First-principles data

trigonal Mn<sub>2</sub>O<sub>6</sub>Te (space group #163); r²SCAN; volume 11.1 Å^3/atom
monoclinic N<sub>6</sub>NbReY<sub>2</sub> (space group #7); r²SCAN; volume 12.2 Å^3/atom
tetragonal Si<sub>6</sub>W<sub>2</sub>Zr (space group #139), without spin polarization; r²SCAN; volume 14.3 Å^3/atom
monoclinic HgI<sub>6</sub>Pt<sub>2</sub> (space group #7); r²SCAN+rVV10; volume 36.2 Å^3/atom
PdSeS (space group P212121); rev-vdW-DF2; volume 20.5 Å^3/atom
β-TaON (space group P21/c); HSE06; volume 10.6 Å^3/atom; vs observed: volume 10.66 Å³/atom (diffraction)
orthorhombic Au<sub>2</sub>BrCl<sub>5</sub>Cs<sub>2</sub> (space group #65); r²SCAN+rVV10; volume 29.9 Å^3/atom
tetragonal CrO<sub>6</sub>RaSi<sub>2</sub> (space group #123); r²SCAN+U; volume 14.9 Å^3/atom